First-principles data

compound	space group	system	method	remark	result	experiment
Cs2VO3	Cmcm	-	r2SCAN+U	the magnetic order is undecided	maximum atomic magnetic moment μ_max 0.75 μB; μ_0M_s 0.10 T; energy change from FM to the most stable non-FM ordering 0.0 meV per magnetic atom	-
TaO2 (tantalum dioxide)	#14	compare: mixture	PBEsol	-	PBEsol equilibrium volume 11.51 A^3/atom; energy of formation ΔEf (GGA-PBEsol) -2.676 eV atom⁻¹	TaO2 (I41/a): volume 11.31 Å³/atom (diffraction)
NbZrN2	#194	-	r²SCAN	-	volume per atom 11 A^3/atom	-
NiTlCl3	#194	-	r2SCAN+U+rVV10	-	volume per atom 23 A^3/atom	-
Pd4NiCeAs3	#63	-	r²SCAN	-	volume per atom 17 A^3/atom	-
SrPdF4	I4/mcm	-	r²SCAN	-	D_calc 4.95 g/cm³; E_compound − E_competing phases -6 meV/atom; cohesive energy 4.41 eV atom⁻¹	density 4.97 g/cm³ (KBrF4 type, pycnometry)
RbNbO3 (rubidium niobate)	#74	-	r2SCAN+rVV10	-	net spin moment 0.0 μB/atom	-
NiCoTi2	#225	-	r²SCAN	-	maximum atomic magnetic moment μ_max 1.44 μB; μ_0M_s 0.05 T; magnitude of the spin polarisation P at the Fermi energy 3 %; energy change from FM to the most stable non-FM ordering 56 meV per magnetic atom	-
FeCs3O3	#11	-	r2SCAN+rVV10	the magnetic order is undecided	maximum atomic magnetic moment μ_max 2.24 μB; μ_0M_s 0.19 T; energy change from FM to the most stable non-FM ordering 0.0 meV per magnetic atom	-
BeK2SiS4	#5	-	r²SCAN	-	D_calc 2.07 g/cm³; E_compound − E_competing phases 11 meV/atom; cohesive energy 4.02 eV atom⁻¹	-
ScAlB2O6	#148	-	PET-OMAD, quasi-harmonic to first order (on a structure that the potential relaxed and DFT didn't)	-	mean linear thermal expansivity at 300 K calculated with a machine-learned force field (MLFF) 4.6 10⁻⁶/K; MLIP-predicted mean CLTE, 300 K to 1000 K 6.2 10⁻⁶/K; average Grüneisen parameter at 300 K from a machine-learning potential 0.86; lattice thermal expansion coefficient (1/a)(da/dT) at 300 K with an ML potential 5.0 10⁻⁶/K; MLIP-predicted axial thermal expansion coefficient αb at 300 K 5.0 10⁻⁶/K; coefficient of linear thermal expansion parallel to c at 300 K (machine learning force field) 3.8 10⁻⁶/K	-
cubic BaZrO3	Pm-3m	-	PBE	-	shear modulus of elasticity 92 GPa; modulus of elasticity in tension 229 GPa	shear modulus 97.2 GPa (polycrystal, 96% dense, 298 K), Young's modulus 243 GPa
CaBiF7	Imma	-	HSE06	-	calculated minimum vertical gap between the valence and conduction bands 4.22 eV; D_calc 3.09 g/cm³; E_compound − E_competing phases 19 meV/atom	-
PrCrO4 (praseodymium chromate(V))	#141	-	r2SCAN linear response	-	magnon band width W_mag (linear-response method) 22 meV; θCW (linear response) -47 K; spin-wave velocity vsw from linear-response theory 9.7 km s⁻¹	-
BiAuK2	#63	-	r2SCAN+rVV10	-	calculated minimum vertical gap between the valence and conduction bands 1.31 eV	-
SrNaN	#12	-	r2SCAN+rVV10	-	formation energy -0.4 eV atom⁻¹	-
Y4CAsS2	#139	-	r²SCAN	-	D_calc 5.00 g/cm³; cohesive energy 5.83 eV atom⁻¹; Fermi-level density of states 0.20 per eV per atom	-
FeF2 (ferrous fluoride)	#10	-	r2SCAN+U	-	maximum atomic magnetic moment μ_max 3.47 μB; μ_0M_s 0.42 T; energy change from FM to the most stable non-FM ordering -16 meV per magnetic atom	FeF2 (P42/mnm): ordered moment 4 μB (for Fe, 23 K); FeF2 (amorphous): saturation moment per atom 1.3 μB (film, approximate; saturated at high field, below 21 K, magnetization)
LuLa2Si2	#127	-	r²SCAN	-	D_calc 6.42 g/cm³; E_compound − E_competing phases -6 meV/atom; cohesive energy 5.06 eV atom⁻¹; Fermi-level density of states 0.72 per eV per atom	-
SrHF (strontium hydride fluoride)	#129	-	r²SCAN	-	calculated VBM–CBM gap 4.4 eV	-
Co3MnC	#221	transition: Curie	PBE linear response, mean field	-	MFA Curie temperature from linear-response Jij 688 K	-
cubic Ca2Sn	Fm-3m	temperature: 300, doping: 20	a constant relaxation time in r2SCAN with spin-orbit coupling	-	Seebeck coefficient at 300 K and an electron concentration of 10²⁰ cm⁻³ in the constant relaxation time approximation -118 μV K⁻¹; S (p-type, 10²⁰ cm⁻³, 300 K, constant τ) 314 μV K⁻¹	-
TlTiF4	Imma	-	r²SCAN	-	maximum atomic magnetic moment μ_max 0.68 μB; μ_0M_s 0.00 T; energy change from FM to the most stable non-FM ordering -18 meV per magnetic atom	-
CuLuCaS3	#63	-	HSEsol	-	volume per atom 19 A^3/atom	-
ZnTi(BO3)2	R-3	compare: mixture	LDA against the same mixture	-	ΔE_LDA vs. competing-phase mixture 66 meV/atom	-
Rb2TiF6	P63mc	-	r²SCAN	-	volume per atom 17 A^3/atom	-
ZnCu2B2S5	#5	-	HSE06	-	calculated minimum vertical gap between the valence and conduction bands 3.34 eV	-
V2CP MAX phase	P63/mmc	-	r²SCAN	-	D_calc 5.46 g/cm³; E_compound − E_competing phases -21 meV/atom; cohesive energy 5.87 eV atom⁻¹; Fermi-level density of states 0.41 per eV per atom	density 5.38 g/cm³
ZnTl2S2	#72	-	r2SCAN+rVV10	-	D_calc 6.99 g/cm³; cohesive energy 3.07 eV atom⁻¹	-
SnHgCs2	#63	-	PBE	-	formation energy -0.3 eV atom⁻¹	-
antiperovskite GaCr3N	-	non-spin-polarized	r²SCAN	-	shear modulus of elasticity 127 GPa; modulus of elasticity in tension 327 GPa	-
Pt3NiMn4	#123	-	PBE	-	formation energy -0.4 eV atom⁻¹	-